rhombohedral MoV4 (space group R-3m) by r²SCAN (remark: without LO-TO splitting) -> highest-frequency Γ mode without LO–TO splitting 265 cm⁻¹
LaCu4In (space group Cmmm) by HSE06 -> DOS within ~0.2 eV of E_F 0.400 states/eV per atom, polycrystalline shear modulus in the Voigt-Reuss-Hill approximation 37.18 GPa, Hill-averaged Young's modulus 97.19 GPa, Poisson's ratio (Voigt–Reuss–Hill average) 0.307, polycrystalline longitudinal elastic wave velocity v_l 4.131 km s⁻¹, speed of sound (shear waves, polycrystal) 2.180 km s⁻¹
Zr2Ti2GeSi (space group P4mm), -1% biaxial strain in the (001) plane by r²SCAN -> unit-cell edge length a 3.774 Å, c lattice constant 7.419 Å, density 5.953 g/cm^3, average nearest-neighbour interatomic distance 2.709 Å, shortest Ti–neighbor distance in the first coordination shell 2.667 Å, maximum first-shell Ti–neighbour separation r_max 2.710 Å
monoclinic I6SnSr2 (space group C2/m), +3% biaxial strain in the (001) plane by HSE06+D3(BJ) -> lowest zone-center optical phonon frequency (negative if imaginary) 16.39 cm⁻¹
tetragonal B2FeIrSr (space group I-4m2) by HSE06 -> magnetic moment 0.49 μ_B/atom
rhombohedral Ba2BiO6Os (space group R-3), -1.5% uniaxial strain along [1-100] by HSE06 (remark: not the ground state) -> maximum site-projected spin moment 1.692 Bohr magnetons
rhombohedral perovskite potassium niobate, +1.5% uniaxial strain along [1-100] by r²SCAN (remark: without LO-TO splitting) -> highest-frequency Γ mode without LO–TO splitting 610 cm⁻¹; vs measured: unstrained KNbO3 (R3m): highest zone-centre phonon 600 cm⁻¹ (A1(TO) frequency)
hexagonal La2P2PtRh (space group P-6m2) by MS2 -> enthalpy of formation -1.28 eV per atom
monoclinic InNiO2 (space group C2/m) by r2SCAN+rVV10 -> DOS within ~0.4 eV of E_F 0.424 states/eV per atom, spin polarization P close to the Fermi level 93.84 %, maximum site-projected spin moment 1.031 Bohr magnetons
trigonal Cd4Se5TeZn2 (space group P3m1), at 1 GPa by HISS+SOC -> calculated min. direct gap 0.780 eV
orthorhombic Cu3Hf3MoTi3W2 (space group Imm2) by r²SCAN -> density 11.37 g/cm^3, average nearest-neighbour interatomic distance 2.753 Å, unit-cell edge length a 4.512 Å, b 13.54 Å, c lattice constant 6.378 Å, mean bond length at the Mo site for 8-fold coordination 2.759 Å
trigonal Al3N2Sb (space group P3m1) by LDA -> volume per atom 14.8 Å^3/atom
rhombohedral ordered Sr0.5Ca0.5O (space group R-3m) by r²SCAN -> effective mass of electrons 0.54 m0
monoclinic ordered In0.5Ga0.5Sb (space group P2/m), on the lattice of InAuSb2 by mBEEF -> DOS within ~0.2 eV of E_F 0.537 states/eV per atom
tetragonal As2Ge2NbTi (space group P4mm) by HSE06 -> volume per atom 16.5 Å^3/atom
SrIrRhB2 (space group I-4m2) by r2SCAN+rVV10 -> DOS within ~0.2 eV of E_F 0.125 states/eV per atom
trigonal CaMgO8S2 (space group P-3m1) by PBEsol -> polycrystalline shear modulus in the Voigt-Reuss-Hill approximation 39.33 GPa, Hill-averaged Young's modulus 101.3 GPa, elastic constant C11 164.9 GPa, elastic constant C12 74.65 GPa, elastic constant C13 41.25 GPa
tetragonal BeLi2Sb2Zn (space group P-4m2) by PBEsol -> K_0 51 GPa
MgZrF6 (space group C2/m) by PBEsol -> enthalpy of formation -3.69 eV per atom
tetragonal yttrium niobate (space group I4_1/a) by HSE06 -> calculated min. direct gap 5.750 eV; vs measured: YNbO4 (C2/c): optical gap 4.3 eV (luminescence excitation spectrum)
tetragonal MgS4SnTl2 (space group I-42m) by r2SCAN+rVV10 -> enthalpy of formation -0.83 eV per atom
orthorhombic CuPtVW (space group Pmmm) by revTPSS -> DOS within ~0.2 eV of E_F 0.976 states/eV per atom, average Fermi velocity 3.550 10⁵ m/s
cubic BaPdSr3 (space group Pm-3m) by PBEsol -> bulk resistivity × MFP, directional mean 29.13 10⁻¹⁶ Ω m², Poisson's ratio (Voigt–Reuss–Hill average) 0.270, polycrystalline longitudinal elastic wave velocity v_l 3.014 km s⁻¹, speed of sound (shear waves, polycrystal) 1.692 km s⁻¹, elastic Debye temperature θ_D 158.8 K
Hf4AuC2S (space group P-6m2) by HSE06 -> enthalpy of formation -1.11 eV per atom
monoclinic molybdenum diphosphide (space group C2/m), at 9 GPa by r²SCAN -> maximum first-shell P–neighbour separation r_max 2.729 Å, change in cell volume -4.387 %
orthorhombic GeLi2PbS2Se2 (space group Fmm2) by HSE06 -> volume per atom 22.3 Å^3/atom
monoclinic Se3TaTeW (space group Pm) by rVV10 -> volume per atom 23.4 Å^3/atom
c-zirconium(IV) nitride (space group I-43d), +1% biaxial strain in the (110) plane, other dimensions held by HSE06 -> lowest zone-center optical phonon frequency (negative if imaginary) 122.0 cm⁻¹
trigonal tin selenide (space group P3m1) by r2SCAN+rVV10 -> density 5.385 g/cm^3, average nearest-neighbour interatomic distance 2.744 Å, unit-cell edge length a 3.921 Å, c lattice constant 4.579 Å, mean distance d_avg of the 3 nearest atoms from the Sn site 2.744 Å; vs measured: SnSe (orthorhombic, Pnma): density 6.18 g/cm³
Pb2SSe (space group I-42d) by B3LYP+SOC -> calculated min. direct gap 1.479 eV; vs measured: PbS0.5Se0.5 (alloy, Fm-3m): band gap 0.33 eV (300 K)
VW (space group Cmmm) by r²SCAN -> volume per atom 14.6 Å^3/atom
orthorhombic GeIr (space group Pnma) by r²SCAN -> density 14.05 g/cm^3, average nearest-neighbour interatomic distance 2.478 Å, unit-cell edge length a 5.563 Å, b 3.587 Å, c lattice constant 6.273 Å, mean bond length at the Ir site for 6-fold coordination 2.534 Å; vs measured: a = 5.611, b = 3.49, c = 6.281 Å (diffraction, on the paper's own axes)